First-principles data

We ran r2SCAN+rVV10 on elemental phosphorus (P-3m1) (remark: without LO-TO splitting) and found that its highest-frequency Γ mode without LO–TO splitting is 545 cm⁻¹. Measurements on P (orthorhombic A17 black phosphorus, Cmce) find a highest zone-centre phonon of 467 cm⁻¹ (Raman). When conduction electrons in wurtz-kesterite Li2ZnSnSe4 is calculated with r2SCAN + spin-orbit coupling, the maximum power factor divided by relaxation time at 300 K is 10 ×10¹⁰ W/(m K² s), the maximum power factor divided by relaxation time at 600 K is 23 ×10¹⁰ W/(m K² s) and the maximum power factor divided by relaxation time at 900 K is 30 ×10¹⁰ W/(m K² s). When La2AgP2O (C2/m) is calculated with DFT-r2SCAN, the rms displacement u_rms of P along [100] at T = 298 K is 0.110 angstrom, the rms displacement of P along the b axis at 298 K is 0.091 angstrom, the 298 K rms displacement ⟨u_c²⟩^(1/2) of phosphorus atoms is 0.089 angstrom, the rms displacement u_rms of O along [100] at T = 298 K is 0.092 angstrom, the rms displacement of O along the b axis at 298 K is 0.084 angstrom and the 298 K rms displacement ⟨u_c²⟩^(1/2) of oxygen atoms is 0.088 angstrom. We ran r2SCAN+rVV10 on Sr5As2OSe (Cmc21) and found that its vibrational contribution to the free energy at 50 K is 25 meV/atom, its vibrational contribution to the free energy at 100 K is 20 meV/atom, its vibrational contribution to the free energy at 200 K is -4 meV/atom, its vibrational contribution to the free energy at 298 K is -39 meV/atom, its vibrational contribution to the free energy at 600 K is -190 meV/atom and its vibrational contribution to the free energy at 1000 K is -449 meV/atom.